AuZn5 intermetallic (space group P-62m, #189) (pressure: 5 GPa) was studied in HSE06, where its calculated band gap equals 0.00 eV. Within HSE06, K2SrOsO6 (space group Fm-3m) is found to have a calculated band gap of 2.07 eV. Within PBEsol, Ca4LiP3N6 (space group Im-3m, #229) is found to have a calculated band gap of 0.00 eV. Within TASK, the calcium magnesium selenide CaMg3Se4 (space group Pm-3m, #221) is found to have a calculated band gap of 3.84 eV. Ti4CSb2N (space group P-3m1) was studied in r²SCAN+SOC, where its calculated band gap equals 0.00 eV. Experiment gives TiN (phase not stated) a band gap of 0 eV (metallic, no gap). the titanium nitride TiN (space group Pm-3m, #221) was studied in SCAN, where its calculated band gap equals 0.00 eV. Experiment gives unstrained MgO (Fm-3m) a band gap of 7.7 eV (direct, optical). Within HSE06, MgO (space group Fm-3m) (+2.25% uniaxial strain along [111]) is found to have a calculated band gap of 6.38 eV. Zn2PdNiRh2Ca4 (space group Cm, #8) was studied in r²SCAN, where its calculated band gap equals 0.00 eV. Sb2SnSe5 (space group P1, #1) was studied in GW (G0W0 from HSE06), where its calculated band gap equals 2.54 eV. SnHgCuAgTe4 (space group I-4, #82) (pressure: 6 GPa) was studied in HSE06, where its calculated band gap equals 0.52 eV. the indium aluminum sulfide InAlS3 (space group Cc, #9) was studied in LDA, where its calculated band gap equals 1.58 eV. CdAg2SiSe3Te (space group Cm, #8) ((100) plane strained biaxially by -3%) was studied in DD-PBE0, where its calculated band gap equals 1.06 eV. Within HSE06, ordered Hf0.5Ti0.5Si2C3 (space group Cm, #8) is found to have a calculated band gap of 1.51 eV. Within vdW-DF-cx, Ir3Li (space group P4/mmm) is found to have a calculated band gap of 0.00 eV. CaPdAuGa2 intermetallic (space group I-4m2, #119) was studied in optB88-vdW, where its calculated band gap equals 0.00 eV. TiSi4C5 (space group I-4) was studied in r²SCANh, where its calculated band gap equals 2.74 eV. Within r²SCAN, ordered CdS0.4Se0.6 (space group R-3m, #166) (remark: doubtful: the gap is so narrow that the bands may be crossed or inverted) is found to have a calculated band gap of 0.14 eV. Within HSE06, Li2Ba2SbAs (space group P-6m2) is found to have a calculated band gap of 1.36 eV. Within DD-PBE0, ZnBa2AsSb (space group P21/m, #11) is found to have a calculated band gap of 0.91 eV. Within HSE06, Ga2AlAs3 (space group P3m1) is found to have a calculated band gap of 1.68 eV. Within DD-PBE0+SOC, Cs4BeAs2 (space group R-3m) is found to have a calculated band gap of 1.97 eV. In experiments on Cs2TeBr4I2 (alloy, Fm-3m), the optical gap is 1.73 eV (300 K, UV-visible absorption onset). Within HSE06, Cs2TeBr4I2 (space group I4/mmm, #139) is found to have a calculated band gap of 2.27 eV. Within DSH, the barium gallium vanadium oxide Ba2GaVO6 (space group Fm-3m, #225) is found to have a calculated band gap of 3.60 eV. When TiAl (phase not stated) is measured, the band gap is 0 eV (metallic, no gap). Within HSE06, TiAl intermetallic (space group P21/m, #11) is found to have a calculated band gap of 0.00 eV.